EuAl2Ge2 (space group No. 164) by r²SCAN+U → paramagnetic Curie–Weiss temperature 11 K; vs observed: Curie-Weiss temperature = 21.9 K (along c, from the magnetic susceptibility, on a single crystal)
EuReH9 (space group No. 194) by r²SCAN+U → paramagnetic Curie–Weiss temperature -5.9 K
FeNiP (space group I-4m2) by r2SCAN meta-GGA → paramagnetic Curie–Weiss temperature -474 K, spin-wave velocity along the slowest direction 49 km/s
VMnAlB2 (space group No. 38) by r2SCAN meta-GGA → paramagnetic Curie–Weiss temperature -644 K
VWPt2 (space group Cmmm) by r2SCAN meta-GGA → paramagnetic Curie–Weiss temperature -5.6 K, spin-wave velocity along the slowest direction 39 km/s
Ca4Ru6O19 (space group No. 197) by r2SCAN meta-GGA → paramagnetic Curie–Weiss temperature -788 K
Sc5Ga3Al (space group No. 193) by r2SCAN meta-GGA → paramagnetic Curie–Weiss temperature 43 K
Ba7Ru4O15Br2 (space group No. 166) by r2SCAN meta-GGA → paramagnetic Curie–Weiss temperature 73 K
HfFe2P2 (space group P-3m1) by r2SCAN meta-GGA (remark: With all its spins parallel, the crystal lies 77 meV per spin above this order in r2SCAN, which is far more than in the model. So its spins don't follow the model, and none of these values can be relied on) → paramagnetic Curie–Weiss temperature -56 K
BaFeN2 (space group No. 64) by r2SCAN meta-GGA (remark: The state that began with all its spins parallel has moments of quite other sizes, and lies 163 meV per spin above this order in r2SCAN, which is far more than in the model. So its spins don't follow the model, and none of these values can be relied on) → paramagnetic Curie–Weiss temperature -222 K
alpha-manganese(II,III) oxide by r2SCAN meta-GGA → paramagnetic Curie–Weiss temperature -397 K; vs observed: Curie-Weiss temperature = -230 K (tetragonal spinel, from susceptibility at 80-340 K, magnetic susceptibility)
EuBr2 (space group P4/n) by r²SCAN+U → paramagnetic Curie–Weiss temperature 2.0 K; vs observed: EuBr2 (phase not stated): Curie-Weiss temperature = 0 K (90 to 292 K)